| Compound | Symmetry | Method | Formation energy from the elements [eV/atom] | measured |
|---|---|---|---|---|
| Li$_{4}$Y$_{3}$S$_{5}$ | R$\bar{3}$m | r2SCAN+rVV10 | -1.87 | - |
| calcium iodide | C2/m | r2SCAN+rVV10 | -1.81 | CaI2 (P-3m1): formation enthalpy = -535 kJ/mol (298 K) |
| LiTlI$_{2}$ | I4/mcm | r2SCAN+rVV10 | -1.04 | - |
| antimonyl chloride | Pnma | r2SCAN+rVV10 | -1.30 | SbOCl (P21/c): formation enthalpy = -374 kJ/mol, or -1.292 eV per atom |
| AgHgSI | Pmma | r2SCAN+D4 | -0.28 | - |
| NaCaVO$_{4}$ | Cmcm | PBEsol | -2.66 | - |
| Mg$_{2}$CdIn | I4/mmm | r2SCAN | -0.11 | - |
| CsCo$_{2}$Se$_{2}$ | I4/mmm | PBEsol | -0.51 | - |